Calculated properties

[GGA-PBEsol] HfZrCN (11-20) surface (R3m, No. 160), 6.5-Å-thick slab: surface energy per unit area = 3.3 J m⁻²
[WC] 2H-tantalum disulphide (P63/mmc, No. 194), free-standing 2D crystal, 2-layer slab: workfunction = 6.0 eV; vs measured: TaS2 (P63/mmc): work function 5.6 eV
[HSE] GaAlNP (11-20) surface (P3m1, No. 156), 3.5-Å-thick slab: VBM depth below vacuum = 6.3 eV
[HSE06@PBE] indium gallium oxide InGaO3 (R-3, No. 148), neutral In on the Ga site (In_Ga), 40-atom simulation cell: calculated widest band gap in the vicinity of the Fermi level = 3.049 eV, calculated highest occupied to lowest unoccupied eigenvalue gap = 3.049 eV; vs measured: undoped InGaO3 (β-Ga2O3 type, C2/m): band gap 3.3 eV (approximate)
[rev-vdW-DF2] CdCl2-type nickelous chloride, free-standing 2D crystal, 2-layer slab: mean NN distance = 2.384 angstrom, thickness excluding van der Waals radii = 8.343 angstrom, mean interlayer d-spacing = 5.712 angstrom
[GGA-PBE] PbFCl-type zirconium oxide sulfide: calculated widest band gap in the vicinity of the Fermi level = 0.791 eV, calculated highest occupied to lowest unoccupied eigenvalue gap = 0.791 eV
[GGA-PBEsol] L10 CoNi (110) surface, 6.9-Å-thick slab: surface energy per unit area = 2.8 J m⁻²
[GGA-PBEsol] ordered Sc0.125In0.125Al0.75N (Cm, No. 8): electron effective mass m* = 0.32 m_0